First-principles data

Q: What does optB88-vdW give for zircon-type terbium vanadate?
A: The G (polycrystalline average) is 50.2 GPa, the E (polycrystalline average) is 134 GPa, the Poisson's ratio of a randomly oriented polycrystal is 0.337, the C11 is 252 GPa, the C12 is 48.0 GPa and the C13 is 84.8 GPa.
Experimentally, it has a C11 of 240 GPa and a C12 of 55 GPa.

Task: estimate the PBE+U result for hexagonal nickel monosulfide.
Answer: G (polycrystalline average) 38.3 GPa, E (polycrystalline average) 101 GPa, Poisson's ratio of a randomly oriented polycrystal 0.319, C11 154 GPa, C12 72.1 GPa and C13 57.2 GPa

Q: What does PBE+U give for NaVSi2O6 (space group C2/c)?
A: The G (polycrystalline average) is 67.2 GPa, the E (polycrystalline average) is 168 GPa, the Poisson's ratio of a randomly oriented polycrystal is 0.252, the C11 is 201 GPa, the C12 is 84.1 GPa and the C13 is 48.7 GPa.

Task: estimate the optB88-vdW result for berndtite (tin(IV) sulfide) (space group P-3m1).
Answer: G (polycrystalline average) 20.9 GPa, E (polycrystalline average) 52.0 GPa, Poisson's ratio of a randomly oriented polycrystal 0.246, C11 119 GPa, C12 32.3 GPa and C13 13.7 GPa

Q: What does HSE06+D3 give for Co3O4 (space group Fd-3m) (remark: D3 may have made this false)?
A: The G (polycrystalline average) is 95.9 GPa, the E (polycrystalline average) is 254 GPa, the Poisson's ratio of a randomly oriented polycrystal is 0.326, the C11 is 332 GPa, the C12 is 198 GPa and the C13 is 198 GPa.
Measurements on it find a shear modulus of 83.7 GPa (polycrystal, 295 K, resonant ultrasound spectroscopy), a Young's modulus of 219 GPa (polycrystal, 295 K, resonant ultrasound spectroscopy) and a Poisson's ratio of 0.308 (polycrystal, 295 K, resonant ultrasound spectroscopy).

Task: estimate the optB86b-vdW result for carbon (space group Fd-3m).
Answer: G (polycrystalline average) 519 GPa, E (polycrystalline average) 1115 GPa, Poisson's ratio of a randomly oriented polycrystal 0.0747, C11 1052 GPa, C12 129 GPa and C13 129 GPa
In the lab, it shows a shear modulus of 540 GPa (diamond), a Young's modulus of 1000 GPa (diamond, 298 K), a Poisson's ratio of 0.07 (diamond, CVD), a C11 of 1076 GPa (diamond, single crystal, 293 K, ultrasonic) and a C12 of 125 GPa (cubic, single crystal).

Task: estimate the r²SCAN result for zircon-type holmium orthovanadate.
Answer: G (polycrystalline average) 55.0 GPa, E (polycrystalline average) 147 GPa, Poisson's ratio of a randomly oriented polycrystal 0.333, C11 264 GPa, C12 54.0 GPa and C13 93.7 GPa
As measured, it has a C11 of 246.4 GPa.

Task: estimate the GGA-PBEsol result for europium hexaboride (space group Pm-3m).
Answer: G (polycrystalline average) 106 GPa, E (polycrystalline average) 261 GPa, Poisson's ratio of a randomly oriented polycrystal 0.227, C11 453 GPa, C12 12.0 GPa and C13 12.0 GPa
In experiments on it, the C11 is 415 GPa (single crystal, 200 K, ultrasonic) and the C12 is 42 GPa (single crystal, 200 K, ultrasonic).